At the LDA level, a 2D sheet of trigonal Pt<sub>4</sub>O<sub>4</sub>SeS<sub>3</sub> (space group P3m1) (1 layer) shows a theoretical smallest direct gap of 1.049 eV.
At the SCAN level, a 2D sheet of β-gallium selenide (space group P6<sub>3</sub>/mmc) (1 layer) shows a theoretical smallest direct gap of 2.541 eV. Experimentally, bulk GaSe (P63/mmc) has a smallest direct gap of 1.97 eV (powder, diffuse reflectance).
At the PBE+D3(BJ) level, rhombohedral Mg<sub>2</sub>AsI(11-20) surface (space group R3m) (11.0 Å film) shows a theoretical smallest direct gap of 1.319 eV.
According to HSE06@PBE, the (110) surface of NbNO (space group I41md) (9.7 Å film) has a theoretical smallest direct gap of 3.046 eV. Measurements on NbNO (P21/c) find a band gap of 2.1 eV (film).
At the HSE06 level, a (001)-oriented surface of galena (lead sulfide) (space group Fm-3m) (14.8 Å film) shows a theoretical smallest direct gap of 1.239 eV. In the lab, bulk PbS (rocksalt, Fm-3m) shows a smallest direct gap of 0.41 eV (300 K, direct).
According to HSE06@PBE, the (11-20) surface of MgZnTe2 (space group P3m1) (6.7 Å film) has a theoretical smallest direct gap of 3.089 eV.
At the HSE06@PBE level, tetragonal rutile tin dioxide(100) surface (4.8 Å film) shows a theoretical smallest direct gap of 3.428 eV. Experiment gives SnO2 (P42/mnm) a band gap of 3.6 eV (n-type).
At the HSE06@PBE level, zinc-blende ZnS(110) surface (9.5 Å film) shows a theoretical smallest direct gap of 3.549 eV. In the lab, bulk ZnS (β, F-43m) shows a band gap of 3.6 eV (0 K).